Calculated properties

(10-10)-oriented CuSc3Mg3Ge2 surface in P-62m, film thickness 18.1 Å
functional: r2SCAN meta-GGA
calculated band gap: 0.00 eV

Cu2TlCsCl4 in I222
functional: HSE06 hybrid DFT
calculated band gap: 4.30 eV

lithium azide (LiN3) in C2/m, (010)-oriented surface, film thickness 9.9 Å
functional: r2SCAN+rVV10
calculated band gap: 4.29 eV

Pt2GeSi2 in P2_1/m
functional: HSE06 hybrid DFT
calculated band gap: 0.00 eV

(11-20)-oriented Ga2BP3 surface in P3m1, film thickness 3.6 Å
functional: HISS
calculated band gap: 2.80 eV

FeY2C2 in C2/m
functional: v2-sregTM
calculated band gap: 0.00 eV

Cu2Ag2EuSrGe4 in C222
functional: rev-vdW-DF2+U
calculated band gap: 0.00 eV

Li2O in Pnma, (001) surface, 8.7 Å film
functional: r2SCAN meta-GGA
calculated band gap: 3.03 eV
observed: bulk Li2O (Fm-3m): band gap = 8.0 eV

ZrSnSe4 in C2/m
functional: r2SCAN+D3(BJ)
calculated band gap: 0.00 eV

NbTaNa2Se3Te in Cm
functional: TM
calculated band gap: 0.51 eV

(10-10)-oriented Fe3Y2Si surface in P6_3/mmc, film thickness 8.8 Å
functional: PBEsol+DMFT
calculated band gap: 0.00 eV

(110)-oriented Rh4Sc surface in I4/m, film thickness 8.6 Å
functional: DFT (PBEsol)
calculated band gap: 0.00 eV

(11-20)-oriented PdLiRbF6 surface in P312, film thickness 5.2 Å
functional: DFT (PBEsol)
calculated band gap: 0.95 eV

(10-10)-oriented Al2Pd3Hf surface in P-3m1, film thickness 11.5 Å
functional: HSE06 hybrid DFT
calculated band gap: 0.00 eV

InPt2Mg in I4/mmm
functional: HISS
calculated band gap: 0.00 eV

Bi2Se2Te in R3m
functional: rVV10
calculated band gap: 0.19 eV
observed: Bi2Se2Te (alloy, R-3m): band gap = 0.25 eV (ARPES at 10-80 K)

Ga3Y2LaIn3 in Amm2
functional: WC
calculated band gap: 0.00 eV

RhCaSb2 in P4/nmm
functional: r2SCAN meta-GGA
calculated band gap: 0.00 eV

IrCu, (100) film, about 11 Å thick ({111} on the underlying cubic axes), with Al for the outermost Cu
functional: HISS
calculated band gap: 0.00 eV

TaHfSeS3 in Pm
functional: BEEF-vdW
calculated band gap: 0.00 eV

Ru4Ga in I4/m
functional: HSE06 hybrid DFT
calculated band gap: 0.00 eV

(010)-oriented BiSc5 surface in Cmmm, film thickness 7.0 Å
functional: HISS
calculated band gap: 0.00 eV

Pb4SnS3Se2 in Cm, (010) surface, 8.4 Å film
functional: BEEF-vdW
calculated band gap: 1.22 eV

(100)-oriented AgCl surface in P4_2/mnm, film thickness 3.5 Å
functional: PBEsol+D3(BJ)
calculated band gap: 1.79 eV
observed: bulk AgCl (Fm-3m): band gap = 3.2 eV (indirect)

Ba3In2Bi4 in C2/m, (010) surface, 7.4 Å film
functional: DFT (PBEsol)
calculated band gap: 0.28 eV

MgLa2Pt2Al3 in Cm, (010) surface, 8.7 Å film
functional: HSE06 hybrid DFT
calculated band gap: 0.00 eV

(110)-oriented ULaAs2 surface in P4/mmm, film thickness 5.9 Å
functional: r2SCAN meta-GGA
calculated band gap: 0.00 eV

W3S4Te2 in Cm, sheet, 2 layers
functional: HSE06+D3(BJ)
calculated band gap: 0.80 eV

ScZrIn in P63/mmc, (10-10) surface, 17.3 Å film
functional: HSE06 hybrid DFT
calculated band gap: 0.00 eV

BiRh6Mg5, (010) film, thickness ≈ 13 Å, indexed as {110} in the underlying cubic cell
functional: HSEsol
calculated band gap: 0.00 eV

SrIn2Bi in Pmmn, (100) surface, 7.3 Å film
functional: vdW-DF2
calculated band gap: 0.00 eV

Nb2RbCsN4 in F-43m
functional: BEEF-vdW
calculated band gap: 1.69 eV